DFT results

crystal, symmetry, system, method, remark, result, observed
Al3Co2, P-3m1, -, EAM (force field), -, bulk modulus K 143 GPa, -
Hf3Se, Cmcm, -, SevenNet-0 (machine-learned potential), doubtful: it relaxed to a cell whose proportions differ from the given one's by over 8%; without LO-TO splitting, top zone-centre optical mode 212 1/cm, -
AlGa3N3As, Cm, -, DFT (PBEsol), -, formation energy per atom -0.39 eV/atom, -
Ti2VSi3, "Amm2, no. 38", at 4 GPa, r2SCAN meta-GGA, -, density of states within about 0.2 eV of the Fermi energy 0.539 states/eV per atom, -
CsRbCa2Bi2, "P4mm, no. 99", -, r²SCAN+SOC, -, CBM effective mass 0.18 m_e, -
MgLaZn2Ge2, "P-3m1, no. 164", -, vdW-DF-cx, -, density of states within about 0.2 eV of the Fermi energy 0.324 states/eV per atom, -
Nb2CdC, P63/mmc, -, r2SCAN meta-GGA, -, density of states within about 0.2 eV of the Fermi energy 0.390 states/eV per atom, -
Ir2MnAl, "P4/mmm, no. 123", -, RPA@PBEsol, doubtful: it includes the strain energy of another functional's geometry, formation energy per atom -0.62 eV/atom, -
AgInTe2 (silver indium telluride), "I-42m, no. 121", -0.5% biaxial strain in the (110) plane, DD-r²SCANH, -, theoretical minimum direct band gap 1.955 eV, "unstrained AgInTe2 (I-42d): smallest direct gap 1.12 eV (300 K, absorption)"
Nb2PtPd, I4/mmm, -, PET-OMat-S (machine-learned potential), -, formation energy per atom -0.47 eV/atom, -
Cs2SeN2, "R-3m, no. 166", -, HSE06 hybrid DFT, -, crystal density 3.829 g/cc; mean distance to the closest neighbouring atom 2.505 Å; cell parameter a 6.048 Å; cell parameter along the c axis 15.31 Å; avg. NN distance at the Se site (14 neighbors) 3.864 Å, -
TaAu5, C2/m, -1.5% biaxial strain in the (001) plane, r²SCAN+D3(BJ)-ATM, -, cell volume per atom 17.4 Å3/atom, -
ZnAlNO, Pmc21, -, r²SCAN+D3(BJ)-ATM, -, theoretical minimum direct band gap 2.928 eV, -
Al2O3, Cmc21, +3% biaxial strain in the (001) plane, PET-OMat-S (machine-learned potential), -, total energy per atom referenced to zero strain 18.68 meV per atom; average in-plane stress (σxx + σyy)/2 (tensile > 0) 7.077 GPa, -
Na2LiPSe4, "I-4, no. 82", -, rMGGAC, -, hole conductivity effective mass (directional harmonic mean) 1.027 m_e, -
Ga3AsSb2, "P3m1, no. 156", -, MACE-MPA-0 (machine-learned potential), -, cell volume per atom 27.8 Å3/atom, -
33R-silicon carbide, "R3m, no. 160", -1.5% biaxial strain in the (0001) plane, r2SCAN meta-GGA, -, cell volume per atom 10.1 Å3/atom, unstrained SiC (P3m1): volume 10.34 Å³/atom (diffraction)
ScGaN2, P2/m, -1.2% biaxial strain in the (100) plane, LAK, -, theoretical E_gap 2.02 eV, -
LaInS2, "R3m, no. 160", -, SCAN0, -, theoretical minimum direct band gap 3.680 eV, -
SnV2O6, C2/c, -, r2SCAN meta-GGA, -, "crystal density 5.146 g/cc; mean distance to the closest neighbouring atom 1.763 Å; cell parameter a 16.20 Å; b 4.624 Å; cell parameter along the c axis 5.463 Å; ∠(a, c) of the conventional cell 93.10 °", -
Ta2FeCoPt4, Cmmm, -, PET-OMat-S (machine-learned potential), -, cell volume per atom 14.8 Å3/atom, -
Cu6InSn, "Fm-3m, no. 225", -, DFT (PBEsol), -, electrical resistivity at 300 K 5.8 micro-ohm cm, -
LaIn2BiTe4, P2/m, -, SCAN, doubtful: it includes the strain energy of another functional's geometry, formation energy per atom -0.67 eV/atom, -
Na2GeBr2Cl2, "Cmmm, no. 65", -, DFT-LDA, -, hole conductivity effective mass (directional harmonic mean) 0.955 m_e; GH 11.49 GPa; E_Hill 29.40 GPa; highest zone-center phonon frequency of the computed cell 225.1 1/cm; ν (Hill average) 0.280; longitudinal wave speed cL in a polycrystal 3.330 km s⁻¹, -